Calculated properties

When unstrained SiO2 (P42/mnm) is measured, the optical gap is 8.75 eV (single crystal, 290 K, optical absorption threshold).
Q: What does PBE give for orthorhombic tridymite (SiO2) (C2221) (+0.75% uniaxial strain along [100])?
A: The calculated E$_{g}$ (direct) is 5.481 eV.

Q: What does GW (G0W0@PBE) give for ordered Sn$_{0.5}$Si$_{0.5}$C (P$\bar{4}$m2, no. 115)?
A: The calculated E$_{gap}$ is 1.7 eV.

Q: What does r2SCAN give for Ta$_{4}$VC$_{5}$ (R$\bar{3}$m, no. 166)?
A: The D(E) averaged from about 0.2 eV below to about 0.2 eV above E$_{F}$ is 0.380 states/eV per atom.

Q: What does LDA give for GeSiN$_{2}$O (P2$_{1}$, no. 4) (-2% biaxial strain parallel to (100))?
A: The V/N is 12 Å3/atom.

Task: estimate the TPSS result for La$_{2}$O$_{2}$Se (lanthanum oxyselenide) (P$\bar{3}$m1, no. 164) (-2% [0001] uniaxial strain).
Answer: calculated E$_{gap}$ 2.6 eV

Task: estimate the PBEsol result for Li$_{6}$CSe (P$\bar{6}$m2, no. 187) (in the Li$_{6}$CS lattice).
Answer: D(E) averaged from about 0.2 eV below to about 0.2 eV above E$_{F}$ 0.107 states/eV per atom

Q: What does PBE give for PbSi$_{3}$C$_{2}$Ge$_{2}$ (P3m1, no. 156) (remark: doubtful: it includes the strain energy of another functional's geometry)?
A: The E$_{f}$ is 0.2 eV/atom.

Task: estimate the LDA result for W$_{2}$Ta$_{3}$ (Fmmm, no. 69) (in the W$_{2}$Mo$_{3}$ lattice).
Answer: D(E) averaged from about 0.2 eV below to about 0.2 eV above E$_{F}$ 0.726 states/eV per atom

Q: What does PBEsol give for La$_{2}$ScGaO$_{6}$ (P2$_{1}$/c, no. 14) (in the La$_{2}$ScInO$_{6}$ lattice)?
A: The G$_{VRH}$ is 61.87 GPa and the Young's modulus (Voigt–Reuss–Hill average) is 157.3 GPa.

Q: What does PBE give for Ta$_{2}$TiSi$_{6}$ (C222, no. 21)?
A: The E$_{f}$ is -0.5 eV/atom.

Experimentally, CoAl (Pm-3m) has a bulk modulus of 162 GPa (CsCl type).
Q: What does PBEsol give for B2 cobalt aluminide?
A: The compression modulus is 195 GPa.

Task: estimate the HSE06@PBE result for Y$_{3}$TaO$_{7}$ (Cmcm, no. 63) (pressurized to 4 GPa).
Answer: calculated E$_{gap}$ 5.4 eV

Task: estimate the r2SCAN result for La$_{3}$Fe$_{5}$SnO$_{14}$ (P321, no. 150).
Answer: net magnetization 0.2 Bohr magnetons per atom

Q: What does MACE-MPA-0 (machine-learned potential) give for PbCd$_{5}$S$_{2}$Se$_{4}$ (Cm, no. 8) (-1.5% [010] uniaxial strain)?
A: The V/N is 30 Å3/atom.

Task: estimate the PET-MAD-S 1.6+D3(BJ) (machine-learned potential) result for Mo$_{2}$S$_{2}$SeTe (P3m1, no. 156) (+1% [0001] uniaxial strain).
Answer: V/N 20 Å3/atom

Q: What does PBE give for Cd$_{2}$BeSeTe$_{2}$ (P3m1, no. 156)?
A: The calculated density is 5.391 g/cm³, the average nearest-neighbour interatomic distance is 2.548 Å, the length of lattice vector a is 4.335 Å, the c-axis length is 10.75 Å and the average of the 4 shortest interatomic distances from the Be site is 2.509 Å.